DFT results

formula  space group  method  remark  result  measured
FeIn3  P42/mnm  r2SCAN+rVV10  -  maximum magnetic moment on an individual atom 2.32 Bohr magnetons; volume magnetization μ_0M 0.27 T; modulus of the electron spin polarization P(E_F) 95 %; energy advantage of parallel spin alignment over the best alternative arrangement 25 meV per magnetic atom  -
calcite-type FeBO3  R-3c  DFT-r2SCAN  -  maximum magnetic moment on an individual atom 3.94 Bohr magnetons; volume magnetization μ_0M 0.00 T; energy advantage of parallel spin alignment over the best alternative arrangement -165 meV per magnetic atom  ordered moment = 4.7 μB (for Fe, at 77 K), saturation magnetisation = 0.0115 T (300 K, weak net magnetisation of antiferromagnet)
Li32RuTa31O64  Amm2  DFT-r2SCAN  the magnetic order is undecided  maximum magnetic moment on an individual atom 1.86 Bohr magnetons; volume magnetization μ_0M 0.03 T  -
TlFe(BO3)2  R-3  r2SCAN+U  -  maximum magnetic moment on an individual atom 4.07 Bohr magnetons; volume magnetization μ_0M 0.00 T; energy advantage of parallel spin alignment over the best alternative arrangement -13 meV per magnetic atom  -
Gd4Mg3Rh2  P2/m  DFT-r2SCAN  -  maximum magnetic moment on an individual atom 7.20 Bohr magnetons; volume magnetization μ_0M 0.00 T; modulus of the electron spin polarization P(E_F) 0.00 %; energy advantage of parallel spin alignment over the best alternative arrangement -38 meV per magnetic atom  -
Y3Ru(PO4)4  P1  HSEsol  -  maximum magnetic moment on an individual atom 3.45 Bohr magnetons; volume magnetization μ_0M 0.00 T; energy advantage of parallel spin alignment over the best alternative arrangement -4 meV per magnetic atom  -
MnGe2Te4  R-3m  r2SCAN+rVV10  -  maximum magnetic moment on an individual atom 3.90 Bohr magnetons; volume magnetization μ_0M 0.00 T; modulus of the electron spin polarization P(E_F) 0.00 %; energy advantage of parallel spin alignment over the best alternative arrangement -10 meV per magnetic atom  -
Mg4VO5  C2/m  DFT-HSE06  -  maximum magnetic moment on an individual atom 2.19 Bohr magnetons; volume magnetization μ_0M 0.00 T; energy advantage of parallel spin alignment over the best alternative arrangement -148 meV per magnetic atom  -
Ca7Zr4VO16  Cm  DFT-r2SCAN  the magnetic order is undecided  maximum magnetic moment on an individual atom 2.22 Bohr magnetons; volume magnetization μ_0M 0.10 T; energy advantage of parallel spin alignment over the best alternative arrangement -1 meV per magnetic atom  -
Hf3V2Ge3  P63/mcm  DFT-r2SCAN  -  maximum magnetic moment on an individual atom 1.36 Bohr magnetons; volume magnetization μ_0M 0.00 T; modulus of the electron spin polarization P(E_F) 0.00 %; energy advantage of parallel spin alignment over the best alternative arrangement -87 meV per magnetic atom  -
Lu16Cu15NiO48  P-1  r2SCAN+U  the magnetic order is undecided  maximum magnetic moment on an individual atom 0.98 Bohr magnetons; volume magnetization μ_0M 0.01 T; energy advantage of parallel spin alignment over the best alternative arrangement 0.0 meV per magnetic atom  -
Nb8Mo7AsO32  Fmm2  r2SCAN+U  -  maximum magnetic moment on an individual atom 1.69 Bohr magnetons; volume magnetization μ_0M 0.06 T; energy advantage of parallel spin alignment over the best alternative arrangement -53 meV per magnetic atom  -
NaCeFe4As4  Cmmm  DFT-r2SCAN  -  maximum magnetic moment on an individual atom 2.80 Bohr magnetons; volume magnetization μ_0M 0.00 T; modulus of the electron spin polarization P(E_F) 0.00 %; energy advantage of parallel spin alignment over the best alternative arrangement -96 meV per magnetic atom  -
Rb3PbNb4(PO4)8  Cm  DFT-HSE06  the magnetic order is undecided  maximum magnetic moment on an individual atom 0.46 Bohr magnetons; volume magnetization μ_0M 0.02 T  -
Ba5LaIr4O18  P1  DFT-r2SCAN  -  maximum magnetic moment on an individual atom 0.95 Bohr magnetons; volume magnetization μ_0M 0.03 T; energy advantage of parallel spin alignment over the best alternative arrangement -51.2 meV per magnetic atom  -
ilmenite-type manganese metagermanate  R-3  DFT-HSE06  -  maximum magnetic moment on an individual atom 4.16 Bohr magnetons; volume magnetization μ_0M 0.00 T; energy advantage of parallel spin alignment over the best alternative arrangement -50 meV per magnetic atom  ordered moment = 4.6 μB (for Mn, 4.2 K, time-of-flight neutron powder diffraction)